{"compound": "CoZnTe₂", "space_group": "No. 156", "method": "PBE", "unit cell dimension a [angstrom]": 4.221, "unit-cell edge length c [angstrom]": 7.008, "mass density [g/cm^3]": 5.828, "⟨dNN⟩ [angstrom]": 2.575, "smallest first-neighbour distance of zinc [angstrom]": 2.641, "largest Zn–ligand distance in the first coordination shell [angstrom]": 2.677}
{"compound": "hafnium nitride", "space_group": "No. 194", "system": "+1.2% [0001] uniaxial strain", "method": "PBE", "volume [A^3/atom]": 11.8, "experiment": "unstrained HfN (Fm-3m): volume 11.53 Å³/atom (diffraction)"}
{"compound": "Na₆ZnS₄", "space_group": "No. 186", "method": "HSE06@PBE", "calculated lowest direct band-gap energy E_dir [eV]": 3.219, "experiment": "band gap 3.47 eV (diffuse reflectance)"}
{"compound": "ZrCoSb", "space_group": "No. 216", "system": "same cell size and shape as ZrCoBi", "method": "PBE", "magnetization M [μB per atom]": 0.00}
{"compound": "SnPbI4", "space_group": "P2/m", "method": "PBE+rVV10L", "direction-averaged hole mass mh (harmonic mean) [m_0]": 0.803}
{"compound": "Mn₂AuAl", "space_group": "No. 47", "system": "biaxial ε∥ = -1.5%, (001) plane", "method": "PBEsol", "volume [A^3/atom]": 13.8}
{"compound": "HfZrS4", "space_group": "P2/m", "method": "PBE+D3(BJ)", "unit cell dimension a [angstrom]": 5.735, "length of lattice vector b [angstrom]": 3.618, "unit-cell edge length c [angstrom]": 6.262, "mass density [g/cm^3]": 5.087, "⟨dNN⟩ [angstrom]": 2.539, "lattice angle β of the conventional cell [°]": 90.03}
{"compound": "In₂GaAlSbAs₃", "space_group": "No. 25", "system": "+1% [010] uniaxial strain", "method": "PW91", "total energy per atom referenced to zero strain [meV atom⁻¹]": 0.475, "tension-positive uniaxial stress [GPa]": 0.639}
{"compound": "Tm6Ni7Ga16", "space_group": "Fm-3m", "method": "PBE", "unit cell dimension a [angstrom]": 12.38}
{"compound": "tantalum arsenide", "space_group": "No. 194", "method": "SCAN", "remark": "doubtful: it includes the strain energy of another functional's geometry", "energy difference ΔE with respect to the I41md phase [meV atom⁻¹]": 97.64}
{"compound": "InAl₅PAs₅", "space_group": "No. 8", "method": "GFN1-xTB (tight binding)", "modulus of rigidity (Hill average) [GPa]": 23.97, "VRH-averaged elastic modulus E [GPa]": 63.68, "Poisson's ratio νH in the Hill approximation": 0.328, "empirical Vickers hardness estimate [GPa]": 3.620, "longitudinal wave speed cL in a polycrystal [km/s]": 4.795, "transverse acoustic velocity vT in polycrystalline form [km/s]": 2.425}
{"compound": "WHfS2Te2", "space_group": "P-6m2", "system": "+1% biaxial strain in the (0001) plane", "method": "LDA", "near-Fermi-level density of states (DOS, window half-width ≈ 0.2 eV) [states/eV per atom]": 0.452}